How well do first-principles methods describe rock-salt RbF (Fm-3m)?

C12
- calculated, PET-OMAD-S (machine-learned potential): 13.38 GPa
- calculated, r²SCANh: 13.4 GPa
- calculated, PBE: 12.6 GPa
- calculated, vdW-DF3-opt2: 12 GPa
- calculated, LAK: 15 GPa
- calculated, revPBE: 11.1 GPa
- calculated, r2SCAN: 13.01 GPa
- calculated, rev-vdW-DF2: 11.6 GPa
- calculated, HSE06+D3: 12.9 GPa
- calculated, PBEsol: 13.62 GPa
- calculated, RPBE: 11.1 GPa
- calculated, PBE0: 13.7 GPa
- calculated, r²SCAN0: 13.7 GPa
- calculated, LDA: 16.2 GPa
- measured: 14 GPa (295 K)
- measured: 13.95 GPa (300 K)
- measured: 12.55 GPa (NaCl structure, single crystal, adiabatic, extrapolated to 0 K)

Electronic dielectric constant
- calculated, revPBE: 1.978
- calculated, BLYP: 2.02
- calculated, PBE: 2.06
- calculated, r2SCAN: 2.04
- calculated, B3LYP: 1.96
- calculated, r²SCAN, on the r²SCAN+rVV10 structure: 2.06
- calculated, HSE06: 1.97
- calculated, LDA: 2.23
- calculated, r²SCAN0: 1.97
- calculated, PBE0: 1.97
- calculated, RPBE: 1.96
- calculated, r²SCAN with independent particles and r²SCAN's gap, on the r²SCAN structure: 2.14
- calculated, PBEsol: 2.143
- calculated, r²SCAN, on the r²SCAN+D4 structure: 2.04
- measured: 1.96
- measured: 1.93 (NaCl structure, 290 K)

Grüneisen parameter at 300 K
- calculated, PBEsol: 1.657
- calculated, PBE: 1.684
- calculated, LDA: 1.502
- calculated, PET-OMAD-S (machine-learned potential): 1.763
- measured: 1.41 (298.15 K, thermodynamic)